1. monoclinic Zr4Co2In4Sn (P2/m, #10): r2SCAN meta-GGA bulk modulus 101 GPa
2. rhombohedral TiTa2N2 (R-3m, #166): r2SCAN meta-GGA bulk modulus 292 GPa
3. hexagonal ReRu (P-6m2, #187): r2SCAN meta-GGA bulk modulus 370 GPa
4. orthorhombic ThMnSi2 (Cmcm, #63): r2SCAN meta-GGA bulk modulus 102 GPa
5. hexagonal Li2NiMo3N6 (P63/mcm, #193): r2SCAN meta-GGA bulk modulus 198 GPa
6. Zn2SiO4 (Imma): r2SCAN meta-GGA bulk modulus 85 GPa
7. orthorhombic PON (phosphorus oxynitride) (Cmcm, #63): r2SCAN meta-GGA bulk modulus 237 GPa [expt.: PON (alloy, I-42d): bulk modulus = 71 GPa (X-ray diffraction in a diamond anvil cell to 48 GPa)]
8. tetragonal LiV2Co2Pd7 (P4/mmm, #123): DFT (PBEsol) bulk modulus 181 GPa